Simulation summary

HSE06 gives Mg3BN3 (magnesium boronitride) (P4/mmm, No. 123) a bulk modulus of 126 GPa.
PBEsol gives V6AgNi (Pm-3) a bulk modulus of 201 GPa.
SevenNet-l3i5 (machine-learned potential) gives ZrSc4 (I4/m, No. 87) a bulk modulus of 65 GPa.
PBEsol gives Zn2Si2Bi3Sb (C2, No. 5) a bulk modulus of 48 GPa.
PET-OMAD-S (machine-learned potential) predicts that BiY2SbO8 (Cmmm, No. 65) has a bulk modulus of 147 GPa.
r2SCAN gives 2H-indium monoarsenide a bulk modulus of 58 GPa. As measured, InAs (F-43m) has a bulk modulus of 58 GPa (300 K).
MACE-MPA-0 (machine-learned potential) predicts that NiRhWV (Pmmm, No. 47) has a bulk modulus of 256 GPa.
MACE-MPA-0 (machine-learned potential) gives AgPd2Zr (I4/mmm, No. 139) a bulk modulus of 152 GPa.
r2SCAN gives AlPO4 (Cmcm) a bulk modulus of 138 GPa. Measurements on it find a bulk modulus of 118 GPa.
PET-OMat-S+D3(BJ) (machine-learned potential) predicts that Al3Hg3S3IBr2 (P31m, No. 157) has a bulk modulus of 20 GPa.
PET-OMAD-S (machine-learned potential) gives Ag4In (I4/m) a bulk modulus of 95 GPa.
PBEsol predicts that ZrLu3O (Pm-3m, No. 221) has a bulk modulus of 89 GPa.